First-principles data

[PBE+D3(BJ)] monoclinic VSnS4 [#12]: volume per atom = 19.5 Å³/atom
[rVV10] CuF2 [Pbca], +0.5% uniaxial strain along [100]: volume per atom = 11.4 Å³/atom [experimental value: unstrained CuF2 (P21/c): volume = 11.45 Å³/atom (diffraction)]
[MACE-MPA-0 (machine-learned potential)] HfNiSi [F-43m]: G_H = 76.36 GPa, E_VRH = 198.1 GPa, c11 = 255.1 GPa, c12 = 116.3 GPa, c44 = 81.36 GPa, Poisson's ratio from the Hill-averaged bulk and shear moduli = 0.297
[PBE0@PBE] trigonal ordered Mg0.5Cd0.5S [#156], uniaxial strain ε = -1% along [11-20]: calculated minimum direct band gap = 3.662 eV
[PBEsol] trigonal ordered In0.5Al0.5N [#156]: G_H = 76.02 GPa, E_VRH = 197.3 GPa, c11 = 264.0 GPa, c12 = 109.5 GPa, c13 = 96.16 GPa
[PBE] orthorhombic Ta3Mn3Sb2 [#25]: net magnetization = 0.69 Bohr magnetons per atom
[PBE] rhombohedral Y2Fe15Ga2 [#166]: unit-cell edge length a = 8.385 angstrom, c-axis lattice parameter = 12.49 angstrom
[PBEsol] stannite Cu2CdSnSe4 [I-42m]: volume per atom = 24.1 Å³/atom [experimental value: volume = 24.26 Å³/atom (diffraction)]
[PBE] tetragonal PdMnO2 [#123]: unit-cell edge length a = 3.144 angstrom, c-axis lattice parameter = 4.570 angstrom, density = 7.107 g/cm³, average nearest-neighbor distance = 2.223 angstrom
[PBEsol] Ag3Sb [Pmm2], +0.5% biaxial strain in the (001) plane (remark: doubtful): ΔE vs. the undeformed cell = 0.358 meV per atom
[PET-OMat-S+D3(BJ) (machine-learned potential)] In4Se3S [P3m1], P3m1 order with 0% unlike pairs: volume per atom = 28.5 Å³/atom
[PBE] rhombohedral GdYSb2 [#166]: maximum atom-resolved spin moment = 6.777 μ_B